| Crystal | Symmetry | System | Theory | Remark | Result | experimental value |
|---|---|---|---|---|---|---|
| Hf3In | Pm-3n | - | PET-OMAD-S (machine-learned potential) | - | longitudinal speed of sound in a polycrystal 3.491 km/s; transverse speed of sound in a polycrystal 1.734 km/s; elastic Debye temperature 209.6 K | - |
| hexagonal ordered Ba0.875Sr0.125O | P-6m2 | - | r2SCAN | - | calculated band gap 2.9 eV | - |
| tetragonal Li2LaGaO4 | I-42m | in the unit cell of Li2LaAlO4 | GAM | - | static dielectric constant 15 | - |
| alpha-dibismuth triselenide | - | - | optB88-vdW | - | volume 30 Å³ per atom | volume 28.38 Å³/atom (diffraction) |
| 6H-carborundum | - | (0001) plane strained biaxially by +0.8% | G0W0+BSE | - | refractive index at 589 nm with excitons 2.621 | unstrained SiC (6H, P63mc): refractive index 2.7 |
| tetragonal Nb2Fe | I4/mcm | - | WC | - | density of states within about 0.2 eV of the Fermi level 1.078 states/eV per atom | - |
| trigonal Hf2PtS4Se2 | P3m1 | - | r2SCAN+D3(BJ) | - | hole mass (harmonic mean over directions) 1.258 m_e | - |
| tetragonal SrRuIrGa2 | I-4m2 | - | HSE06 | - | volume 20 Å³ per atom | - |
| monoclinic Zn3SSeTe | Cm | - | PBEsol | - | shear modulus (Hill average) 28.69 GPa; Young's modulus (Hill average) 74.71 GPa; Poisson's ratio (Hill average) 0.302; longitudinal speed of sound in a polycrystal 4.391 km/s; transverse speed of sound in a polycrystal 2.339 km/s | - |
| CaCdF4 | P4/mmm | - | PET-OMAD-S (machine-learned potential) | - | volume 13 Å³ per atom | - |
| TaNbAs2P2 | P1 | - | HSE06 | - | energy of mixing from TaNbAs4 and TaNbP4 in the Cm structure 20.34 meV/atom | - |
| tetragonal Ta2Mo3 | I4/mmm | in the unit cell of W2Mo3 | N12 | - | density of states within about 0.2 eV of the Fermi level 0.525 states/eV per atom | - |
| orthorhombic RhNiCu2 | Pmm2 | - | PBEsol | - | density of states within about 0.4 eV of the Fermi level 1.159 states/eV per atom; spin polarisation near the Fermi level -13.20 %; highest zone-centre vibration of the computed cell 281.4 cm⁻¹; largest spin moment on one atom 0.357 μB | - |
| monoclinic Na2N2Cl | C2/m | - | LDA | - | density of states within about 0.4 eV of the Fermi level 0.414 states/eV per atom | - |
| monoclinic BaBi2O4 | C2/m | (100) plane strained biaxially by +1.2% | PET-OMAD-S+D3(BJ) (machine-learned potential) | without LO-TO splitting | highest zone-center phonon frequency 634 cm⁻¹ | - |
| orthorhombic ordered Zn0.25Hg0.75Se | Amm2 | - | Stillinger-Weber (force field) | - | volume 29 Å³ per atom | - |
| monoclinic Mg5CdO6 | P2/m | - | r2SCAN | - | mean distance from the Cd site to its 6 nearest neighbours 2.272 Å | - |
| ScInN2 | R3m | -0.75% uniaxial strain along [0001] | vdW-DF-cx | - | energy relative to the unstrained cell 0.433 meV/atom; uniaxial stress, positive in tension -1.235 GPa | - |
| L12 VRh3 | - | ε_[001] = -1.2%, uniaxial | PET-MAD-S 1.6 (machine-learned potential) | - | lowest optical phonon at the zone centre (negative if imaginary) 147.1 cm⁻¹ | - |
| orthorhombic ordered Sn0.25Si0.75 | Pmma | - | r2SCAN | - | lattice constant a 3.993 Å; lattice constant b 4.047 Å; lattice constant c 11.53 Å; density 3.617 g/cm³; mean distance to the nearest neighbour 2.430 Å; shortest distance from Si to its first shell of neighbours 2.387 Å | - |
| Ir5Cd | P4/mmm | - | HSE06 | - | volume 15 Å³ per atom | - |
| Sc2InN3 | P-3m1 | +1% uniaxial strain along [0001], other dimensions held | rSCAN | - | energy relative to the unstrained cell 1.388 meV/atom; uniaxial stress, positive in tension 3.964 GPa | - |
| trigonal LiSrZnF6 | P312 | - | PBEsol | - | density of states within about 0.2 eV of the Fermi level 1.046 states/eV per atom | - |
| orthorhombic Zn2Hg2SSe2Te | Pmm2 | - | r2SCAN | - | mean distance from Zn to its 4 nearest neighbours 2.494 Å | - |